First-principles data

With r2SCAN and HSE06, we obtain for Mg2In3TiS8 (space group #166) a static relative permittivity of 11.9.
With HSE06 with spin–orbit coupling, we obtain for electron carriers in RhV3O9 (space group #15) a thermopower at room temperature for a doping level of 1e+18 cm⁻³ of -524 uV/K, a thermopower at room temperature for a doping level of 1e+19 cm⁻³ of -329 uV/K, a thermopower at room temperature for a doping level of 1e+20 cm⁻³ of -155 uV/K and a thermopower at room temperature for a doping level of 1e+21 cm⁻³ of -71 uV/K.
With r2SCAN meta-GGA, we obtain for Zn2(SO3)(SO4) (space group #2) an avg. on-site spring constant k of Zn of 146 N/m, an avg. on-site spring constant k of S of 934 N/m and an avg. on-site spring constant k of O of 327 N/m.
With r2SCAN+U, we obtain for Sr7Mn4O15 (space group P21/c) (at 300 K) a phononic part of the thermal conductivity of 1.7 W/m-K, a k_L (no isotope scattering) of 1.7 W/m-K, a lattice thermal conductivity of a polycrystal with 100 nm grains of 1.5 W/m-K, a lattice thermal diffusivity α_L of 0.67 mm²/s, a ρc_v of 2.52 MJ/(m³ K) and a specific-heat-weighted anharmonic phonon linewidth in percent of frequency of 2.7.
With r2SCAN+U, we obtain for MnGaTeO6 (space group #15) (300 K) a frequency below which phonons contribute 50% of κ_L in 100 nm grains of 94 cm⁻¹ and a frequency below which phonons contribute 90% of κ_L in 100 nm grains of 267 cm⁻¹.
With r2SCAN and r2SCAN+rVV10, we obtain for AgGaSnSe4 (space group #82) an ε_∞ of 7.66, an ionic dielectric constant of 2.87, a refractive index n of 2.77, a birefringence of 0.019, a reflectivity below the band gap of 0.220 and an electronic polarizability of 30.8 Å³ per formula unit.
With r2SCAN meta-GGA, we obtain for rhombohedral LaOF (space group R-3m) a formation energy from the elements of -4.16 eV per atom. Experiment gives it a formation enthalpy of -1211 kJ/mol (powder, 298 K, oxide melt drop solution calorimetry).
Calculations on DyPdIn (space group #189) with r2SCAN meta-GGA yield a superconducting gap Δ neglecting 4f magnetic moments of 0.69 meV, a relative width of the SC gap distribution (4f moments ignored) of 40 %, a London penetration depth in the absence of 4f moments of 70 nm, a superconducting coherence length without 4f magnetic moments of 58 nm, a Sommerfeld constant γ including the electron-phonon factor (1 + λ) of 13 mJ/(K² mol of formula units) and a N_↑(E_F) + N_↓(E_F) of 0.97 per eV per atom.
Calculations on Sr2GeSe2S2 (space group #11) with r2SCAN+rVV10 yield an avg. on-site spring constant k of Sr of 62 N/m, an avg. on-site spring constant k of Ge of 257 N/m, an avg. on-site spring constant k of Se of 91 N/m and an avg. on-site spring constant k of S of 129 N/m.
Calculations on BaMg2Sb2 (space group #164) with r2SCAN+rVV10 yield a c_v at 298 K of 0.277 J/(g K).
With r2SCAN with spin–orbit coupling, we obtain for electrons in TlYS2 (space group R-3m) a thermopower at room temperature for a doping level of 1e+18 cm⁻³ of -612 uV/K, a thermopower at room temperature for a doping level of 1e+19 cm⁻³ of -414 uV/K, a thermopower at room temperature for a doping level of 1e+20 cm⁻³ of -221 uV/K and a thermopower at room temperature for a doping level of 1e+21 cm⁻³ of -66 uV/K.
With r2SCAN with spin–orbit coupling, we obtain for MgZrN2 (space group #62) a thermopower of the undoped material at 900 K assuming DOS-proportional scattering of 377 uV/K.
With r2SCAN and r2SCAN+rVV10, we obtain for MgGaAlTeSe3 (space group P1) (remark: signs depend on the cell's orientation) an electronic contribution to the Pockels coefficient r41 of 2.76 pm/V, an electronic contribution to the Pockels coefficient r52 of 2.75 pm/V, an electronic contribution to the Pockels coefficient r63 of 2.87 pm/V, an electronic contribution to the Pockels coefficient r11 of 0.80 pm/V, an electronic contribution to the Pockels coefficient r53 of 0.69 pm/V and an electronic contribution to the Pockels coefficient r23 of 0.68 pm/V.
With r2SCAN meta-GGA, we obtain for Sc2WO6 (space group P321) a calculated lowest direct bandgap including spin-orbit interaction of 3.53 eV.
Calculations on electron carriers in In6Se7 (space group #11) with HSE06 with spin–orbit coupling yield a maximum power factor per unit relaxation time (PF/τ) for Seebeck magnitudes ≥ 100 μV/K at room temperature of 2.4 ×10¹⁰ W/(m K² s).
With r2SCAN meta-GGA, we obtain for Ba3Sc2TeO9 (space group #186) (300 K) a third-order anharmonic force in classically sampled thermal configurations as a percent of the harmonic force of 15, a percentage share of four-phonon interactions in the scattering of heat-conducting phonons of 18 and a percentage of κ_lat carried by phonon coherences of 24.